DFT results

With r2SCAN+rVV10, we obtain for rhombohedral Pb4CdSTe4 [No. 166] (+3% strain along [1-100], no Poisson relaxation) a theoretical band gap of 0.8 eV.
With HSE06 hybrid DFT, we obtain for WRuNi2 [I4/mmm] a theoretical band gap of 0.0 eV.
Calculations on trigonal RbLiGeF6 [No. 149] with PET-MAD-S 1.6 (machine-learned potential) yield a mean atomic volume of 15 Å3/atom.
Calculations on rhombohedral Ta2W4Ru [No. 166] with PET-OMat-S (machine-learned potential) yield a bulk elastic modulus of 264 GPa.
Calculations on orthorhombic Mg4Sc4ZnCu [No. 65] with DFT-LDA (remark: doubtful: it includes the strain energy of another functional's geometry) yield a formation energy per atom of -0.1 eV/atom.
Calculations on tetragonal VW2 [No. 139] ([001], [110] shear strain component = +4.5%) with TM yield a DOS within ~0.2 eV of E_F of 0.466 states/eV per atom, a mean Fermi speed of 6.533 10⁵ m/s, an energy difference ΔE with respect to the unstrained lattice of 9.755 meV/atom and a σ_shear of 4.822 GPa.
Calculations on CaS3 [Aea2] (on the lattice of SrS3) with PBEsol+D3 yield a lowest ω_opt(Γ) (< 0 if imaginary) of -48.11 cm-1.
Calculations on trigonal Ba3SrTaNbSe9 [No. 156] with MACE-MPA-0 (machine-learned potential) yield a lowest ω_opt(Γ) (< 0 if imaginary) of -62.62 cm-1.
With SevenNet-l3i5 (machine-learned potential), we obtain for tetragonal Nb2Si [No. 140] a lowest ω_opt(Γ) (< 0 if imaginary) of 101.7 cm-1.
Calculations on tetragonal MgCd4Se5 [No. 82] with PET-OMAD-S (machine-learned potential) yield a C44 of 20.55 GPa, a Poisson's ratio (Hill) of 0.371, an isotropic aggregate V_P of 3.614 km s⁻¹, a transverse elastic wave velocity in the polycrystal of 1.639 km s⁻¹ and a θ_D from elastic constants of 181.7 K.
With r2SCAN meta-GGA, we obtain for WC-type molybdenum phosphide (+0.8% [1-100] uniaxial strain) a mean atomic volume of 14 Å3/atom. In experiments on unstrained MoP (P-6m2), the volume is 14.35 Å³/atom (diffraction).
With PET-OMat-S (machine-learned potential), we obtain for rhombohedral SrCaSSe [No. 160] a mean atomic volume of 27 Å3/atom.
With SevenNet-0 (machine-learned potential), we obtain for orthorhombic Au3Pd2 [No. 71] a lowest ω_opt(Γ) (< 0 if imaginary) of 48.34 cm-1.
Calculations on rocksalt zinc oxide with HSE06 hybrid DFT yield a theoretical band gap of 2.7 eV. In experiments on ZnO (hexagonal), the band gap is 3.2 eV (300 K, direct).
Calculations on trigonal BaLuO6Cl [No. 149] with WC yield an average electron effective mass of 0.59 m₀.
Calculations on Heusler ScCu2In (-1% (001) biaxial strain) with CHGNet 0.3.0 (machine-learned potential) yield a mean atomic volume of 16 Å3/atom. Measurements on unstrained ScCu2In (Fm-3m) find a volume of 16.09 Å³/atom (diffraction).